First-principles data

r2SCAN+D3(BJ)-ATM gives the (010) surface of CuNbO3 (space group P-1) (13.5 Å film) an ionization potential of 5.36 eV.
WC predicts that a (110)-oriented tetragonal Ni2AuCu surface (space group P4mm, no. 99) (film 5.7 angstroms in thickness) has a net magnetic moment of 0.29 μB per atom.
r2SCAN+SOC predicts that the (100) surface of Pt4ZnAl3 (space group I4/mmm) (8.0 Å film) has a work function of 4.76 eV.
r2SCAN+rVV10 predicts that rhombohedral HfZrVS6 (space group R3, no. 146) (remark: doubtful: the cells may be in different spin or electronic states, so their differences needn't come from the stated change) has a density of states within about 0.2 eV of the Fermi level of 0.526 states/eV per atom, a spin polarisation near the Fermi level of 97.61 % and a largest spin moment on one atom of 1.228 μB.
r²SCAN gives a (110)-oriented cubic Ba2MgSO6 surface (space group Fm-3m, no. 225) (film 11.0 angstroms in thickness) a mean distance to the nearest neighbour of 1.944 Å, a distance between the film's outermost nuclei of 10.50 Å and a shortest distance between two atoms of 1.529 Å.
M06-2X gives monoclinic Se2O (space group C2, no. 5) a median energy of the optical transitions of 7.459 eV.
PET-OMat-S (machine-learned potential) predicts that a (010)-oriented monoclinic Ba2AuN2 surface (space group C2/c, no. 15) (film 6.4 angstroms in thickness) has a surface energy of 0.43 J/m².
rev-vdW-DF2 predicts that a boron-on-tin substitution (BSn) in 4H-SnS2 (space group P63mc, no. 186) (sublattice concentration 1/8) has a computed widest gap near the Fermi level of 0.338 eV and a computed gap between filled and empty levels of 0.000 eV. In experiments on undoped SnS2 (4-layer polytype, P63mc), the band gap is 2.22 eV (optical absorption).
PBEsol+SOC gives HfFe5 (space group F-43m) a density of states within about 0.4 eV of the Fermi level of 0.861 states/eV per atom, a largest spin moment on one atom of 2.850 μB and a largest orbital moment on one atom, in size of 0.063 μB.
HSE06 gives monoclinic Ag7AuCuSn2 (space group Cm, no. 8) (remark: doubtful: the cell and its end members may not have kept one structure) an energy of mixing from Au8CuSn2 and Ag8CuSn2 in the C2/m structure of -9.123 meV/atom.
r2SCAN+D3(BJ) predicts that a two-dimensional crystal of orthorhombic ZrSnS3Se (space group Pmn21, no. 31) (5-layer stack) (remark: doubtful) has an electron affinity of 6.17 eV.
TM gives a (100)-oriented tetragonal MgRu2Sn2 surface (space group P4/mbm, no. 127) (film 7.4 angstroms in thickness) a density of states within about 0.2 eV of the Fermi level of 1.077 states/eV per atom.
HSE06 predicts that an iridium-on-ruthenium substitution (IrRu) in tetragonal Ca2RuNiGe2 (space group P-4m2, no. 115) (sublattice concentration 1/4) (remark: doubtful: it includes the strain energy of another functional's geometry) has a substitution energy of -0.23 eV.
HSEsol gives a (10-10)-oriented hexagonal ZrRhAs surface (space group P-62m, no. 189) (film 5.7 angstroms in thickness) (remark: doubtful: it includes the strain energy of another functional's geometry) a surface energy of 2.29 J/m².
HSE12s+SOC predicts that LaAl2SnSi (space group Cmcm) (remark: doubtful: the cell and its end members may not have kept one structure) has an energy of mixing from LaAl2Si2 and LaAl2Sn2 in the I4/mmm structure of 32.51 meV/atom.
HSE03 predicts that a (010)-oriented monoclinic NbRh surface (space group P21/m, no. 11) (film 9.1 angstroms in thickness) (remark: doubtful: it includes the strain energy of another functional's geometry) has a surface energy of 2.51 J/m².
MACE-MPA-0+D3(BJ) (machine-learned potential) predicts that the (100) surface of Cu2SnS3 (space group Cmc21) (11.4 Å film) has a surface energy of 0.59 J/m².
HISS predicts that a (110)-oriented monoclinic CaZnAs surface (space group C2/m, no. 12) (film 11.6 angstroms in thickness) has a computed band gap of 0.60 eV.
PBEsol predicts that a (101)-oriented tetragonal SrNi4Ga2 surface (space group I4/mcm, no. 140) (film 13.1 angstroms in thickness) has a work function of 3.52 eV.
r²SCAN predicts that monoclinic MgAl2Se2Te2 (space group C2, no. 5) has a bulk modulus of 35 GPa.
PBEsol gives a (100)-oriented tetragonal TaVGe surface (space group P4/nmm, no. 129) (film 7.1 angstroms in thickness) a surface energy of 2.64 J/m².
r²SCAN gives a neutral cobalt-site vacancy (VCo) in tetragonal LaIrCoSi2 (space group I-4m2, no. 119) (cell size N_atoms = 25) a density of states within about 0.4 eV of the Fermi level of 0.467 states/eV per atom.
PBEsol predicts that an indium-on-iron substitution (InFe) in Heusler FeCo2Ge (sublattice concentration 1/8) has a substitution energy of 1.25 eV.
LDA gives a (11-20)-oriented rhombohedral CoPtNi3 surface (space group R3m, no. 160) (film 5.1 angstroms in thickness) a density of states within about 0.2 eV of the Fermi level of 1.602 states/eV per atom, a spin polarisation near the Fermi level of -82.48 % and a largest spin moment on one atom of 1.894 μB.
PBEsol predicts that a (100)-oriented tetragonal Ti2Ag3 surface (space group P4/nmm, no. 129) (film 5.0 angstroms in thickness) has a density of states within about 0.2 eV of the Fermi level of 1.065 states/eV per atom, a spin polarisation near the Fermi level of 0.85 % and a largest spin moment on one atom of 1.056 μB.
PET-MAD-S 1.6 (machine-learned potential) gives a (110)-oriented orthorhombic Hf2InB2 surface (space group Cmmm, no. 65) (film 12.1 angstroms in thickness) a surface energy of 2.27 J/m².
PET-OMat-S (machine-learned potential) gives a niobium-on-tantalum substitution (NbTa) (next to 4 S and 2 Se) in orthorhombic Ta3MoS6Se2 (space group Imm2, no. 44) (sublattice concentration 1/6) (remark: doubtful: it includes the strain energy of another functional's geometry) a substitution energy of -0.02 eV.
r²SCAN gives a titanium-on-hafnium substitution (TiHf) in tetragonal Hf2Ge (space group I4/mcm, no. 140) (sublattice concentration 1/16) a lattice constant a of 6.584 Å, a lattice constant c of 5.266 Å, a mean distance from the doped site to its 15 nearest neighbours of 3.180 Å and a change in volume per atom of -0.884 %.
PBEsol predicts that Zr2AuGe2 (space group P4/mbm) has a density of states within about 0.2 eV of the Fermi level of 0.380 states/eV per atom.
r2SCAN+rVV10 predicts that a gallium-on-tin substitution (GaSn) (next to 8 In and 4 Sn) in tetragonal In4Sn5 (space group I4/mmm, no. 139) (sublattice concentration 1/15) (remark: doubtful) has a substitution energy of 0.15 eV.
LDA predicts that a (100)-oriented monoclinic Al3PAs2 surface (space group C2, no. 5) (film 5.9 angstroms in thickness) has an ionization potential of 5.53 eV.
r²SCAN predicts that a (001)-oriented cubic SnF3 surface (space group Fm-3m, no. 225) (film 8.7 angstroms in thickness) has an electron affinity of 3.96 eV.